DFT results

In3P2As in I-4m2, (100) surface, 8.5 Å film
functional: HSE06@PBE
calculated energy band gap: 1.59 eV

orthorhombic GeSe, freestanding sheet, 1 ML
functional: PBEsol
calculated energy band gap: 1.08 eV
observed: GeSe (Pnma): band gap 1.26 eV (nanostructure, 4 layers, diffuse reflectance)

TaNbCTe in Imm2, (100) surface, 9.6 Å film
functional: PBE
calculated energy band gap: 0.00 eV

TlVO3 in Pbcm, (010) surface, 5.5 Å film
functional: r2SCANh
calculated energy band gap: 4.25 eV